Simulation summary

Ni2CuAg5 intermetallic (space group No. 10) by PET-OMat-S (machine-learned potential) → cell volume per atom 15.3 Å3/atom
SrMgNH (space group No. 160) by HSE06 → cell volume per atom 15.3 Å3/atom
Sr2AuO2I (space group No. 166) by vdW-DF2 (remark: without LO-TO splitting) → highest optical phonon frequency at Γ 514 cm-1
silica (space group No. 5) by PBEsol → lowest optical phonon frequency at Γ (imaginary shown as negative) 48.28 cm-1, ε_∞ (isotropic average) 2.060, long-wavelength index of refraction (isotropic average) 1.435; vs measured: SiO2 (amorphous): electronic permittivity 2.13 (293 K, square of refractive index); SiO2 (amorphous, fused quartz): refractive index 1.46 (visible)
Ti2PdAg intermetallic (space group No. 225) by r²SCAN+rVV10 → net magnetic moment μ 0.62 Bohr magnetons per atom
MnFeIrSn (space group Pmmm) by LDA (remark: doubtful) → E_f 0.06 eV atom⁻¹
CrRu3 intermetallic (space group No. 221) by MACE-MPA-0 (machine-learned potential) → lowest optical phonon frequency at Γ (imaginary shown as negative) 105.7 cm-1
Ba3P2O2Se6 (space group No. 164), under biaxial strain of +1.5% in the (0001) plane, other dimensions fixed by PBEsol+D3(BJ) → calculated energy band gap 1.18 eV
ordered Mg0.5Hg0.5Te (space group No. 31) by HSE06 → calculated lowest direct bandgap 1.285 eV
scheelite-type CaMoO4 (space group I41/a), +2% biaxial strain in the (110) plane by PBEsol → cell volume per atom 13.1 Å3/atom; vs measured: unstrained CaMoO4 (I41/a): volume 12.99 Å³/atom (298 K, diffraction)
ordered AlAs0.5Sb0.5 (space group No. 166) by SOGGA11 → cell volume per atom 21.1 Å3/atom
hafnium zirconium nickel sulfide (HfZrNiS4) (space group No. 8), (001) biaxial strain, ε = +1% by PBEsol+DMFT → largest screened d-shell local moment in the paramagnetic phase 0.032 Bohr magnetons, largest unscreened (instantaneous) d-shell local moment 0.998 Bohr magnetons
lithium gold chloride (Li2AuCl) (space group No. 225) by HSE06 → calculated lowest direct bandgap 1.282 eV
Mg2GeSiAs4 (space group No. 82) by AK13 (remark: doubtful) → electron effective mass 0.44 m_e
SiPtO4 (space group No. 109) by DD-r²SCANH → calculated lowest direct bandgap 3.509 eV
Sc2Co intermetallic (space group No. 140) by PET-OMat-S (machine-learned potential) → lowest optical phonon frequency at Γ (imaginary shown as negative) 89.22 cm-1
tantalum titanium germanide (TaTiGe) (space group No. 139) by SevenNet-l3i5 (machine-learned potential) → E_f -0.52 eV atom⁻¹
Ba3Sr3As2PBr3 (space group No. 8) by PBEsol → transverse wave speed c_T in a polycrystalline solid 1.954 km/s, θ_D^el 199.5 K
BaSeI (space group No. 71) by r2SCAN (remark: without LO-TO splitting) → highest optical phonon frequency at Γ 279 cm-1
ordered AuBr0.5I0.5 (space group No. 113), -1% strain applied along the [110] axis by HSE06+D3(BJ) → cell volume per atom 28.8 Å3/atom
CaMg2P2O8 (space group No. 148) by r²SCAN+D4 → electron effective mass 0.44 m_e
sodium cadmium iodide (Na2CdI4) (space group No. 65) by HSE06 → calculated energy band gap 3.43 eV
Rb2AgRhH6 (space group P-3m1), -4.5% biaxial strain in the (0001) plane by HSE12s → calculated lowest direct bandgap 3.493 eV
TaMoCo4 intermetallic (space group No. 216) by MS-PBEl (remark: doubtful: a missing or small moment may come from starting with too little spin, or none) → cell volume per atom 12.0 Å3/atom
AgAu5Zn4 intermetallic (space group No. 12) by r2SCAN → calculated energy band gap 0.00 eV
copper silicide (Cu7Si) (space group No. 225) by WC (remark: doubtful: the k-mesh, or the interpolation on it, may be too coarse) → DOS within ~0.2 eV of E_F 0.272 states/eV per atom
MgTiCuIn intermetallic (space group No. 99) by SG4 → DOS within ~0.2 eV of E_F 0.785 states/eV per atom, average electron speed at the Fermi level 2.706 10⁵ m/s, direction-averaged ω_p 3.458 eV, unscreened plasma energy in the basal plane 3.544 eV, Drude plasma energy ħω_p along the c axis 3.278 eV, orientation-averaged ρλ product 14.00 10⁻¹⁶ Ω m²
potassium vanadium chloride (KVCl6) (space group No. 216) by AM05 (remark: doubtful) → directionally averaged hole effective mass (harmonic mean) 2.005 m_e
Mg4GeSiO8 (space group P3m1) by RS-DDH → calculated lowest direct bandgap 7.590 eV
CrCo3 (space group Pm-3m) by PET-OMat-S (machine-learned potential) → lowest optical phonon frequency at Γ (imaginary shown as negative) 188.9 cm-1
AsInO3 (space group No. 33) by PBEsol → VRH shear modulus G 49.04 GPa, E_Hill 126.1 GPa, ν_H 0.286, longitudinal wave velocity of the polycrystalline aggregate 5.140 km/s, transverse wave speed c_T in a polycrystalline solid 2.814 km/s
Al6P2AsSb3 (space group No. 156), (11-20) biaxial strain, ε = -3% by vdW-DF3-opt2 → total energy per atom referenced to zero strain 18.16 meV/atom, average in-plane stress (tensile positive) -3.719 GPa